GGA-PBEsol predicts that rhombohedral Hf2NiSn3 (R-3m, rhombohedral) has a mean atomic volume of 19.5 Å^3/atom. HSE06 hybrid DFT predicts that tetragonal Sr2TiSnO6 (I4/m, tetragonal) has a mean atomic volume of 12.5 Å^3/atom. GFN1-xTB (tight binding) gives tetragonal ordered Sn0.25Si0.25Ge0.5 (P-4m2, tetragonal) (-0.75% biaxial strain in the (001) plane) a mean atomic volume of 25.1 Å^3/atom. GGA-PBEsol gives trigonal AgAlSe2 (P3m1, trigonal) (-1.5% biaxial strain in the (0001) plane) a mean atomic volume of 20.4 Å^3/atom. Experimentally, unstrained AgAlSe2 (I-42d) has a volume of 23.83 Å³/atom (diffraction). SevenNet-0 (machine-learned potential) predicts that KCO3 (R-3c) has a mean atomic volume of 18.3 Å^3/atom. In the lab, KCO3 (P21/c) shows a volume of 14.96 Å³/atom (diffraction). GGA-PBEsol gives tetragonal TiPtO4 (I41md, tetragonal) a mean atomic volume of 10.6 Å^3/atom. SevenNet-0 (machine-learned potential) predicts that K4H2ClBr (P2/m) (at 2 GPa) has a mean atomic volume of 26.2 Å^3/atom. PET-MAD-S 1.6 (machine-learned potential) gives tetragonal KAuSe2 (P4/mbm, tetragonal) (-3% biaxial strain in the (100) plane) a mean atomic volume of 27.0 Å^3/atom. As measured, unstrained KAuSe2 (P4/mbm) has a volume of 27.16 Å³/atom (diffraction). HSE06 hybrid DFT gives monoclinic Sr2In3Sn (Cm, monoclinic) a mean atomic volume of 30.4 Å^3/atom. PET-OMat-S (machine-learned potential) gives rhombohedral Sn3C (R-3m, rhombohedral) a mean atomic volume of 23.8 Å^3/atom. r2SCAN meta-GGA gives hexagonal close-packed Lu a mean atomic volume of 29.0 Å^3/atom. Experimentally, it has a volume of 29.50 Å³/atom (diffraction). PET-OMAD-S (machine-learned potential) predicts that β-Ga2O3 (+3% biaxial strain in the (010) plane) has a mean atomic volume of 11.1 Å^3/atom. In experiments on unstrained Ga2O3 (C2/m), the volume is 10.44 Å³/atom (273 K, diffraction). GFN1-xTB (tight binding) gives rhombohedral In5NAs4 (R3m, rhombohedral) a mean atomic volume of 25.3 Å^3/atom. vdW-DF3-opt1 gives hexagonal SiC (P-6m2, hexagonal) (-0.5% uniaxial strain along [11-20]) a mean atomic volume of 13.6 Å^3/atom. In the lab, unstrained SiC (27-layer polytype, R3m) shows a volume of 10.34 Å³/atom (diffraction). DFT-LDA predicts that tetragonal rutile SnO2 has a mean atomic volume of 12.0 Å^3/atom. Measurements on SnO2 (P42/mnm) find a volume of 11.92 Å³/atom (diffraction). HSE06 hybrid DFT predicts that Ir2Rh2Cu (Cm) (at 20 GPa) has a mean atomic volume of 12.6 Å^3/atom.